DFT results

At the GGA-PBEsol level, rhombohedral Ba₂BiTaO₆ (uniaxially strained by +1% along [0001]) (remark: doubtful) shows a hole conductivity effective mass (directional harmonic mean) of 0.400 m0.
According to r²SCAN, orthorhombic Cu₂NiSn in Amm2 ((001) in-plane biaxial strain of +2%) has a N(E) within ~0.2 eV of E_F of 0.408 states/eV per atom.
At the PBE+U level, orthorhombic MgCoVO₄ in Pnma shows a lattice parameter a of 9.419 Å, a cell length b of 2.938 Å and a lattice parameter c of 10.29 Å.
According to PET-OMat-S (machine-learned potential), Ca2In3As3 in P4mm has a formation energy per atom of -0.43 eV/atom.
According to SevenNet-l3i5 (machine-learned potential), rhombohedral Ge₃Si in R3m has an average volume per atom of 22.8 A^3/atom.
According to GGA-PBE, CrTaC2 in R-3m (spins alternating (11-20) planes) has an average volume per atom of 10.1 A^3/atom.
At the GGA-PBE level, orthorhombic LuV₂Co₂B in Cmm2 shows a lattice parameter a of 5.077 Å, a cell length b of 8.951 Å and a lattice parameter c of 6.952 Å.
According to GGA-PBE, β-Si₃N₄ (uniaxially strained by +3% along [112̄0]) has a calculated lowest direct bandgap of 4.486 eV. In the lab, unstrained Si3N4 (Fd-3m) shows a band gap of 5.05 eV.